{"formula": "CoLiSiZr", "sg": "F-43m", "xc": "MACE-MPA-0+D3(BJ) (machine-learned potential)", "lowest ω_opt(Γ) (< 0 if imaginary) [1/cm]": 199.9}
{"formula": "LaFeO3 (lanthanum orthoferrite)", "sg": "R-3c", "xc": "PBEsol", "mean atomic volume [Å³ per atom]": 11.2, "experiment": "LaFeO3 (Pnma): volume 12.14 Å³/atom (275 K, diffraction)"}
{"formula": "As3Ga7P2Sb2", "sg": "R3m", "xc": "PBEsol", "mean atomic volume [Å³ per atom]": 23.5}
{"formula": "C6H2F4 (tetrafluorobenzene)", "sg": "P21/c", "case": "at 4 GPa", "xc": "HSE06+D3(BJ)", "calculated minimum direct band gap [eV]": 5.273}
{"formula": "FePtO3", "sg": "Cmmm", "xc": "TPSS", "net magnetization [Bohr magnetons per atom]": 0.60}
{"formula": "HfS8Sn2Ti", "sg": "C2/m", "case": "+1.2% biaxial strain in the (001) plane", "xc": "optPBE-vdW", "E_strain [meV atom⁻¹]": 1.718, "average in-plane normal stress (+ tensile, − compressive) [GPa]": 1.080}
{"formula": "InN2Zr", "sg": "P4/mmm", "case": "on the lattice of YZrN2", "xc": "PBEsol", "DOS within ~0.2 eV of EF [states/eV per atom]": 0.292, "average vF [10⁵ m/s]": 7.761, "Voigt–Reuss–Hill shear modulus [GPa]": 70.78, "Young's modulus (Voigt–Reuss–Hill average) [GPa]": 186.7, "single-crystal elastic constant C11 [GPa]": 296.6, "single-crystal elastic constant C12 [GPa]": 88.18}
{"formula": "CrMoN4Ta2", "sg": "P-6m2", "xc": "PBEsol", "single-crystal elastic constant C33 [GPa]": 802.5, "single-crystal elastic constant C44 [GPa]": 216.6, "Poisson's ratio (Hill)": 0.242, "polycrystalline P-wave velocity [km s⁻¹]": 7.359, "polycrystalline shear wave velocity [km s⁻¹]": 4.294, "Debye temperature ΘD from the average sound velocity [K]": 663.9}
{"formula": "Co4Ir3Ru", "sg": "C2/m", "case": "spins 120° spiral", "xc": "PBEsol", "max. atomic spin moment ms [μB]": 0.562, "DOS within ~0.4 eV of EF [states/eV per atom]": 1.636}
{"formula": "Al2Ga2N7Sc3", "sg": "R3m", "case": "+2.4% uniaxial strain along [11-20]", "xc": "PBEsol", "calculated minimum direct band gap [eV]": 1.270}
{"formula": "Ag2SSe4Sr2Zr", "sg": "Cm", "xc": "evGW@r²SCAN", "calculated band gap [eV]": 1.32}
{"formula": "GaSbSc2", "sg": "Cmcm", "case": "-3.6% uniaxial strain along [001]", "xc": "HSEsol", "DOS within ~0.2 eV of EF [states/eV per atom]": 0.377, "E_strain [meV atom⁻¹]": 10.82, "uniaxial stress (tension positive) [GPa]": -3.597}
{"formula": "AgAu2CsSe2", "sg": "C2/m", "xc": "r²SCAN", "remark": "doubtful", "average electron effective mass [m₀]": 0.37}
{"formula": "Cr7Ni", "sg": "Im-3m", "xc": "PBEsol", "remark": "doubtful", "mean atomic volume [Å³ per atom]": 11.2}
{"formula": "AlIr2V", "sg": "Fm-3m", "case": "on the lattice of Mn2VAl", "xc": "LDA", "net magnetization [Bohr magnetons per atom]": 0.33}
{"formula": "VSn2S4Se2", "sg": "P-3m1", "xc": "rev-vdW-DF2", "net magnetization [Bohr magnetons per atom]": 0.12}
{"formula": "Pb2GeMgTe4", "sg": "Cmmm", "case": "at 2 GPa", "xc": "PBEsol", "mean atomic volume [Å³ per atom]": 28.8}
{"formula": "HfS6Sn2", "case": "isolated sheet, +1.2% biaxial strain in its plane", "xc": "r²SCAN", "orientationally averaged effective hole mass (harmonic average) [m₀]": 0.412, "E_strain [meV atom⁻¹]": 3.112, "avg. in-plane σ2D (tension > 0) [N/m]": 1.105}
{"formula": "Ba3Mn2S6", "sg": "I4/mmm", "case": "spins alternating (110) planes", "xc": "r²SCAN", "remark": "doubtful: it includes the strain energy of another functional's geometry", "energy referenced to the solution from a ferromagnetic initial guess [meV per Mn atom]": 244.8}
{"formula": "As4Ga5InP2", "sg": "P3m1", "xc": "N12", "remark": "doubtful: the gap is so narrow that the bands may be inverted", "average electron effective mass [m₀]": 0.18}
{"formula": "Cu2Ga2Sr", "sg": "P4/nmm", "xc": "r²SCAN", "DOS within ~0.2 eV of EF [states/eV per atom]": 0.451}
{"formula": "As3PbPd4Sr2", "sg": "P-4m2", "xc": "SOGGA", "formation energy per atom [eV atom⁻¹]": -0.69}
{"formula": "ErRbS2", "sg": "P63/mmc", "xc": "HISS", "net magnetization [Bohr magnetons per atom]": 0.75}
{"formula": "MoNbSSe5W", "sg": "Cm", "case": "+3.6% biaxial strain in the (001) plane", "xc": "r²SCAN+D3(BJ)", "DOS within ~0.2 eV of EF [states/eV per atom]": 0.298, "E_strain [meV atom⁻¹]": 33.82, "average in-plane normal stress (+ tensile, − compressive) [GPa]": 7.212}